Task: estimate the MS1 result for PbLiF₃ in R3m.
Answer: volume per atom 12.5 Å^3/atom

Measurements on InTaO4 (P2/c) find a volume of 11.98 Å³/atom (diffraction).
Task: estimate the r2SCAN result for indium orthotantalate in Cmmm.
Answer: volume per atom 12.4 Å^3/atom

Task: estimate the MS0 result for Mo₃Nb in Fm3̄m.
Answer: volume per atom 16.0 Å^3/atom

Task: estimate the rVV10 result for 2H-NbS2 in P63/mmc (+3% uniaxial strain along [11-20]).
Answer: volume per atom 20.0 Å^3/atom